Computed values

Compound & Symmetry & Case & Method & Remark & Cell volume per atom [Å^3/atom] & expt. \\
\hline
barium nickelate & No. 186 & - & PET-OMAD-S (machine-learned potential) & doubtful & 13 & volume = 13.20 Å³/atom (diffraction) \\
Ru$_{7}$Co & No. 225 & - & DFT (r2SCAN) & - & 13 & - \\
lithium aluminate & No. 92 & - & DFT (r2SCAN) & - & 10 & volume = 10.52 Å³/atom (diffraction) \\
Hg$_{2}$Ag$_{4}$CaSr$_{5}$ & No. 12 & - & PET-OMat-S (machine-learned potential) & - & 30 & - \\
zinc silicate & No. 121 & at p = 12 GPa & DFT (PBEsol) & - & 11 & Zn2SiO4 (R-3) at ambient pressure: volume = 12.42 Å³/atom (diffraction) \\
Al$_{3}$Cu$_{4}$Mo & No. 123 & - & r2SCAN+rVV10 & - & 13 & - \\
SiC$_{2}$N$_{4}$ & No. 224 & at p = 2 GPa & DFT (PBEsol) & - & 21 & - \\
rhombohedral bismuth & No. 166 & uniaxial [1-100] strain of +1.5% & DFT (r2SCAN) & - & 37 & unstrained Bi (R-3m): volume = 35.38 Å³/atom (diffraction) \\
CuIn2AsSe2 & I-4m2 & +3% biaxial strain in the (001) plane & BEEF-vdW & - & 28 & - \\
In$_{4}$NP$_{3}$ & No. 160 & - & hybrid DFT (HSE06) & - & 23 & - \\
MoNb$_{2}$TiN$_{4}$ & No. 156 & - & DFT (r2SCAN) & - & 10 & - \\
CaCs$_{2}$H$_{2}$F$_{2}$ & No. 139 & at p = 2 GPa & DFT (PBEsol) & - & 20 & - \\